DFT results

According to GGA-PBEsol, proustite (silver thioarsenite) (-1.5% uniaxial deformation along [0001]) has an average volume per atom of 20.4 Å^3/atom. Measurements on unstrained Ag3AsS3 (R3c) find a volume of 21.03 Å³/atom (300 K, diffraction).